First-principles data

Calculations on SrAcZn2 (Fm-3m) with r2SCAN meta-GGA yield an interband part of Im ε(ω) at a photon energy of 0.5 eV of 36, an interband part of Im ε(ω) at a photon energy of 0.75 eV of 48, an interband part of Im ε(ω) at a photon energy of 1 eV of 35, an interband part of Im ε(ω) at a photon energy of 1.25 eV of 24, an interband part of Im ε(ω) at a photon energy of 1.5 eV of 20 and an interband part of Im ε(ω) at a photon energy of 2 eV of 20.
With r2SCAN meta-GGA, we obtain for MoNa₃O₄Cl (P4/nmm, #129) a bulk-to-shear modulus ratio of 1.67, a longitudinal speed of sound of 4.89 km s⁻¹, a shear wave velocity of 2.82 km s⁻¹, an average speed of sound of 3.13 km s⁻¹, a Debye temperature θD of 367 K and a minimum lattice thermal conductivity of 0.91 W/(m·K).
With r2SCAN meta-GGA, we obtain for Ta2RhC (R-3m) a L* (CIELAB colour) of 79, a colour parameter a* of -3, a CIELAB b* (+ yellow, − blue) of 8 and a C*ab of 9.
As measured, VO2 (monoclinic M1, P21/c) has a bulk modulus of 213 GPa (300 K, high-pressure powder XRD). Calculations on paramontroseite vanadium dioxide with r²SCAN+U yield a logarithmic volume derivative of the magnetic moment of 0.16 and a bulk modulus −V(∂P/∂V) of 89.8 GPa.
Calculations on HgLi₂K₃F₉ (P-3m1, #164) with r2SCAN meta-GGA yield a CBM effective mass of 3.30 mₑ.
With r²SCAN+rVV10 shifted to the HSE06 gap, we obtain for gold(III) chloride (P2₁/c, #14) a calculated absorption onset relative to the band gap of 0.28 eV, an E_onset (direct absorption, α = 10/μm) of 2.80 eV, a direct contribution to the absorption coefficient at 589 nm of 0.00 per μm and an ideal solar cell efficiency for a 0.5 μm thick absorber with direct absorption only of 9.4 %.
With r2SCAN meta-GGA, we obtain for Ir₃Zr₂Y (P4/mmm, #123) a worst-axis ρ0λ of 13.2 ×10⁻¹⁶ Ω m².
Calculations on Ho6Zn23 (Fm-3m) with r2SCAN meta-GGA yield a cell volume per atom of 16.8 Å^3/atom.
With r2SCAN meta-GGA, we obtain for Pt₃Zr₅ (P6₃/mcm, #193) a DOS(EF) (with SOC) of 0.90 per eV per atom and a cohesive energy with SOC of 6.34 eV/atom.
Calculations on VK₂F₆ (C2/m, #12) with r²SCAN+U yield a size of the V NMR quadrupolar coupling CQ of 14.7 MHz and a highest pure quadrupole resonance frequency of vanadium of 3.14 MHz.
With r²SCAN+U shifted to the HSE06 gap, we obtain for NiSbAsO₆ (P-31c, #163) a RI at 589 nm (polarization ⊥ c) of 2.01 and a RI at 589 nm (along c) of 1.93.
With r2SCAN meta-GGA, we obtain for PtZnCuO₄ (Imma, #74) a shear modulus G of 52.1 GPa, an E of 142 GPa, a Poisson ratio of 0.36, a density of 8.29 g/cm^3, a bulk modulus −V(∂P/∂V) of 168 GPa and an AU of 0.55.
With r2SCAN meta-GGA, we obtain for In₂Pt₄YLa (P-6m2, #187) an interband part of Im ε(ω) at a photon energy of 3 eV of 9.9 and an interband part of Im ε(ω) at a photon energy of 5 eV of 9.0.
Calculations on NaCl-type gadolinium monotelluride with r²SCAN+rVV10 yield an average Bader volume of Gd of 19.7 Å³ and an average Bader volume of Te of 39.6 Å³.
Calculations on Pu₂NiO₈ (C2/m, #12) with r²SCAN shifted to the HSE06 gap yield a refractive index in the long-wavelength limit of 2.60, an ε∞ of 6.75, a n(589 nm) of 2.91, a long-wavelength refractive-index anisotropy of 0.867, a double refraction for 589 nm light of 1.133 and an E_onset (direct absorption, α = 1/μm) of 2.49 eV.
Calculations on bismuth zinc titanate (P4mm, #99) with r²SCAN+rVV10 yield a ΔEf of -1.99 eV/atom.
Calculations on Cs2MnF4 (I4/mmm) with r²SCAN+U yield a CBM effective mass of 0.45 mₑ.
Calculations on CuFe₄Mo (F-43m, #216) with r2SCAN meta-GGA yield a real part of the dielectric function at 633 nm of 1.4 and an imaginary part of the relative permittivity at 633 nm of 28.
Calculations on NiHo₂B₄O₁₀ (P2₁/c, #14) with r²SCAN+U yield a mean local plus induced spin moment per Ni atom of 2 μB.
Calculations on YScPt4In2 (P-6m2) with r2SCAN meta-GGA yield a calculated band gap of 0.00 eV.
With r²SCAN+rVV10, we obtain for B₄O₅F₂ (C2/m, #12) (remark: elastically unstable) a density of 2.20 g/cm^3.
With r2SCAN meta-GGA, we obtain for Sn₂CeLi (Cmcm, #63) an EFG tensor eigenvalue Vzz for Li of 0.03 ×10²¹ V/m².
With r2SCAN meta-GGA, we obtain for Y4PtAsS2 (P2/m) an average Bader volume of Y of 15.3 Å³, an average Bader volume of Pt of 33.7 Å³, an average Bader volume of As of 32.4 Å³ and an average Bader volume of S of 28.4 Å³.
Calculations on Ag₂KRb₃H₆ (P-3m1, #164) with r²SCAN shifted to the HSE06 gap yield a refractive index in the long-wavelength limit of 1.73, an ε∞ of 3.01, a n(589 nm) of 1.80, a long-wavelength refractive-index anisotropy of 0.041, a double refraction for 589 nm light of 0.049 and an Abbe number (νd) of 14.